Simulation summary

HfTaS₃Se (space group P3m1, #156) by LDA -> average volume per atom 19.8 A^3/atom
PtPd₂Ga (space group Fmmm, #69) by LDA -> average volume per atom 14.2 A^3/atom
MgCd₂ZnS₂O₂ (space group Pm, #6) by PBEsol -> average volume per atom 17.7 A^3/atom
PtPdAl₂ (space group Fm3̄m, #225) by AM05 -> average volume per atom 14.2 A^3/atom
CuNb2O6 (space group P-1) by HSE06 (remark: not the ground state) -> average volume per atom 12.5 A^3/atom [lab value: CuNb2O6 (Pbcn): volume = 11.26 Å³/atom (diffraction)]
MgCd₂HgTe₄ (space group Pm, #6), at 6 GPa by r²SCAN -> average volume per atom 30.4 A^3/atom
aluminum niobate (AlNbO₄) (space group F4̄3m, #216) by PET-OMAD-S+D3(BJ) (machine-learned potential) -> average volume per atom 23.6 A^3/atom
RuIr3O8 (space group R-3) by LDA -> average volume per atom 9.4 A^3/atom
chalcopyrite zinc tin antimonide, +1.5% biaxial strain in the (110) plane by GAM -> average volume per atom 35.4 A^3/atom
A15 Ti₃Pd by PBEsol -> average volume per atom 15.6 A^3/atom
Hg₄STe₃ (space group Cm, #8) by r²SCAN -> average volume per atom 33.1 A^3/atom
Ga₃AlP₂As₂ (space group R3m, #160) by PBEsol -> average volume per atom 21.4 A^3/atom
GaAl₃N₃As (space group Pm, #6) by r2SCAN+D3(BJ) -> average volume per atom 13.0 A^3/atom
MgZn₂S₃ (space group I4̄m2, #119), at 2 GPa by PET-OMat-S (machine-learned potential) -> average volume per atom 20.5 A^3/atom
Ag₂CdPbO₄ (space group I4̄2m, #121) by HSEsol -> average volume per atom 16.6 A^3/atom
Ru₂IrNi (space group Pmm2, #25) by r²SCAN -> average volume per atom 13.0 A^3/atom